Computed values

| crystal | symmetry | case | functional | remark | result | lab value |
|---|---|---|---|---|---|---|
| TaNbP2 | P4/mmm | - | PET-MAD-S 1.6 (machine-learned potential) | - | frequency of the lowest Γ-point optical mode (negative values denote imaginary frequencies) -195.1 cm-1 | - |
| MoCo3 | P-6m2 | - | PET-OMat-S (machine-learned potential) | - | formation energy from the elements 0.17 eV atom⁻¹ | MoCo3 (P63/mmc): formation enthalpy = -21.2 kJ/mol (298 K, solid-electrolyte emf data) |
| CsPbFBr2 | P4/mmm | -0.75% uniaxial strain along [110] | rev-vdW-DF2 | - | hole conductivity effective mass (directional harmonic mean) 0.222 mₑ; elastic strain energy 0.105 meV/atom; stress along the uniaxial loading direction (positive for tension) -0.122 GPa | - |
| LiSrZrNbO6 | F-43m | - | optB88-vdW | doubtful | hole conductivity effective mass (directional harmonic mean) 1.466 mₑ | - |
| Fe13Ni3 | P4/mmm | - | AM05 | - | calculated band gap 0.00 eV | - |
| TiTaRu2 | P4/mmm | +2% biaxial strain in the (110) plane, other dimensions held | PET-MAD-S 1.6 (machine-learned potential) | - | elastic strain energy 13.40 meV/atom; mean in-plane normal stress in the tension-positive convention 6.761 GPa | - |
| FeB-type TiSi | Pnma | -1.5% uniaxial strain along [001] | PBE | - | volume per atom 14.8 A^3/atom | - |
| AuGaSe2 | P3m1 | - | r2SCAN | - | mean density of states in a window of roughly ±0.2 eV centred on EF 0.231 states/eV per atom; Fermi velocity averaged over the Fermi surface 3.756 10⁵ m/s | - |
| MgPbSSe | P3m1 | - | r2SCAN | - | effective mass of electrons 0.45 mₑ | - |
| calcium carbide-III | C2/m | - | PET-MAD-S 1.6 (machine-learned potential) | - | energy difference ΔE with respect to the R-3m phase -46.40 meV/atom | - |
| fluorite CdF2 | Fm-3m | +2.4% biaxial strain in the (111) plane | GW (G0W0@LDA) | - | calculated band gap 5.55 eV | unstrained CdF2 (Fm-3m): band gap = 8.0 eV (approximate) |
| scheelite-type thallium pertechnetate | - | - | MS2 | - | hole conductivity effective mass (directional harmonic mean) 1.084 mₑ | - |